Computed values

Task: estimate the MACE-MPA-0 (machine-learned potential) result for bcc gold.
Answer: volume 18.2 Å³/atom
In the lab, Au (Fm-3m) shows a volume of 16.88 Å³/atom (293 K, diffraction).

Task: estimate the r2SCAN result for Al1 Bi2 Sr1 (space group P4/mmm).
Answer: volume 29.6 Å³/atom